With a study of an altermagnet's splitting in HSE06 (with r²SCAN's k-mesh correction), we obtain for Ca3Mn2O7 in Cmc21 (remark: from a coarse k-mesh) a HSE06-calculated average altermagnetic (AM) splitting of opposite-spin bands of 0.013 eV.

Calculations on Na2Pd3O4 (sodium palladium oxide) in Immm, no. 71 with HSE06 yield an E_f of -0.9 eV/atom.

Calculations on DyLuS2 in P4/mmm with r2SCAN yield a density of 8.27 g/cm^3, an E_hull (compound itself excluded from the hull) of 11 meV/atom and a N(E_F) of 0.40 per eV per atom.

Calculations on EuPdP (europium palladium phosphide) in P63/mmc, no. 194 with r2SCAN yield a V/N of 21 A^3/atom.

With r2SCAN, we obtain for Ni3Se2S in P63/mmc, no. 194 an E_f of -0.4 eV/atom.

Calculations on MgFe2O4 in R-3m with r2SCAN yield a density of 4.48 g/cm^3, an E_hull (compound itself excluded from the hull) of 41 meV/atom and a cohesive energy per atom of 5.24 eV/atom. As measured, MgFe2O4 (cubic, Fd-3m) has a density of 4.5 g/cm³.

Calculations on LiCON in Pca21, no. 29 with r2SCAN yield a V/N of 7 A^3/atom.

Calculations on BaZn2Sb2 (barium zinc antimonide) in Pnma, no. 62 with PBE yield a V/N of 28 A^3/atom.

Calculations on Li2Pd2Sn intermetallic in R3m, no. 160 with r2SCAN yield an E_f of -0.6 eV/atom.

Calculations on VMo2Re intermetallic in Immm, no. 71 with r2SCAN yield a V/N of 15 A^3/atom.

Calculations on SmSbTe in P4/nmm, no. 129 with r²SCAN+rVV10 yield a density of 7.67 g/cm^3, an E_hull (compound itself excluded from the hull) of -110 meV/atom and a N(E_F) of 0.19 per eV per atom.

Calculations on ZrO2 (zirconium oxide) in P-3m1, no. 164 with HSE06 yield a calculated lowest direct bandgap of 6.14 eV. Experimentally, ZrO2 (monoclinic, P21/c) has a smallest direct gap of 5.3 eV (electron energy loss spectroscopy).

Calculations on CsClO4 in I41/amd with HSE06 yield a calculated band gap of 7.6 eV.

With r²SCAN linear response, we obtain for MnSiN2 in Pna21, no. 33 (transition: Néel) a Weiss temperature from linear-response exchange parameters of -1094 K, a magnon band width W_mag (linear-response method) of 99 meV and a magnon velocity from linear response of 32.6 km/s.

With r2SCAN, we obtain for VCr2H5 (vanadium chromium hydride) in P63/mmc, no. 194 an E_f of 0.0 eV/atom.

Calculations on Hg4AsI in P4/nbm, no. 125 with r²SCAN+rVV10 yield an E_f of 0.0 eV/atom.